{"compound": "Mo1 Ta7", "space_group": "Cmmm", "method": "LDA (VWN)", "theoretical band gap [eV]": 0.00}
{"compound": "Cs2 F5 Mo1", "space_group": "P4/mmm", "system": "+0.75% biaxial strain in the (001) plane", "method": "r2SCANh", "remark": "not the ground state", "theoretical band gap [eV]": 3.06}
{"compound": "rutile GeO2", "space_group": "P42/mnm", "system": "+3% shear strain between [001] and [110]", "method": "HSE", "theoretical band gap [eV]": 3.81, "measured": "unstrained GeO2 (rutile, P42/mnm): band gap 4.68 eV (10 K, optical absorption)"}
{"compound": "Rb3AlH6", "space_group": "Fm-3m", "method": "DSH", "theoretical band gap [eV]": 5.41}
{"compound": "SnHfO3", "space_group": "R3c", "system": "on the lattice of ZnHfO3", "method": "mBEEF", "theoretical band gap [eV]": 2.34}
{"compound": "CaAl2S4", "space_group": "I422", "system": "on the lattice of SrAl2S4", "method": "DD-RSH-CAM", "theoretical band gap [eV]": 5.15, "measured": "unstrained CaAl2S4 (Fddd): band gap 4.63 eV (single crystal, 300 K, optical energy gap)"}
{"compound": "Ge1 Sr2", "space_group": "Fm3̄m", "method": "GGA-PBEsol", "theoretical band gap [eV]": 0.26}
{"compound": "MgB2C2", "space_group": "I4/mcm", "method": "HSE", "theoretical band gap [eV]": 1.51}
{"compound": "Mg2Y2LuIn", "space_group": "P-3m1", "method": "r2SCAN+SOC", "theoretical band gap [eV]": 0.00}
{"compound": "S2 Se2 Sn1 Zr1", "space_group": "Imm2", "method": "HSE", "theoretical band gap [eV]": 0.72}
{"compound": "B32 LiAl", "system": "+1.5% biaxial strain in the (110) plane", "method": "rev-vdW-DF2", "theoretical band gap [eV]": 0.00, "measured": "unstrained LiAl (NaTl type, Fd-3m): band gap 0 eV (metallic, no gap)"}
{"compound": "Al2AsBi", "space_group": "C222", "method": "TPSSh", "theoretical band gap [eV]": 1.18}